Calculated properties

compound  space group  system  theory  average volume per atom [Å³/atom]  experimental value
Al6GaIn17O36  P1  -  r²SCAN  11.7  -
FeTeSe  P2_13  -  r2SCAN+rVV10  18.0  -
SnCo2Dy6  Immm  -  r2SCAN+rVV10  24.5  -
BeCd3Se4  P-43m  -  HSE06  25.4  -
GaTa2Si  P6_3/mmc  non-spin-polarized  r²SCAN  17.4  -
VAlO3  R3c  -  r2SCAN+U  9.3  -
InCu2Se2S  P-3m1  -  HSE06  22.6  -
Cr2SiO8  P-3  -  r2SCAN+rVV10  12.4  -
Y2Sr3Ge3O12  Ia-3d  -  r²SCAN  14.1  -
Hg2MgSe3  Imm2  -  HSE06  28.4  -
BeCdSe2  Pna2_1  -  r2SCAN+rVV10  21.9  -
Ag2GeS3  P2_12_12_1  -  r2SCAN+rVV10  21.2  Ag2GeS3 (Cmc21): volume 22.06 Å³/atom (diffraction)
AgHg2GaTe4  I-42m  -  HSE06+D3  31.3  -
Ni4MnLa  P-6m2  -  r²SCAN  14.7  -
Cu2GeSe2S  Cc  -  HSE06  20.7  -
aluminium selenide  Cc  -  r2SCAN+rVV10  24.8  volume 24.63 Å³/atom (diffraction)
Ra3La4O9  Cc  -  r²SCAN  18.6  -
La4F  P-43m  non-spin-polarized  r²SCAN  35.5  -
ThNi2Si2  P4/nmm  -  r²SCAN  15.6  ThNi2Si2 (I4/mmm): volume 15.87 Å³/atom (diffraction)
Pd3K2P2  P2_1/c  -  r²SCAN  22.2  -
Bi6TeO12  R-3  -  r2SCAN+rVV10  15.3  -
Zr5Sb3O  P6_3/mcm  -  r²SCAN  19.6  -
PtCd7Hg8Te8Se8  P1  non-spin-polarized  r2SCAN+rVV10  30.9  -
Ta32PbSr7O88  P312  -  r²SCAN  13.1  -
Au2SrO4  I4_1/a  -  r²SCAN  14.1  volume 13.88 Å³/atom (diffraction)
BiZrMg  P4/nmm  -  PBEsol  23.9  -
cadmium(II) selenide  P3_221  -  r2SCAN+rVV10  24.2  CdSe (P63mc): volume 28.05 Å³/atom (diffraction)
AgSbSe  C2/m  -  r2SCAN+rVV10  25.1  -
Ca5(BO3)3F  Cm  -  r²SCAN  12.6  volume 12.59 Å³/atom (diffraction)
MgBi2S4  Fd-3m  -  r2SCAN+rVV10  25.9  -
AuIn17Se27  P1  -  r2SCAN+rVV10  26.3  -
mercuric molybdate  C2/c  -  HSE06  14.2  volume 13.58 Å³/atom (diffraction)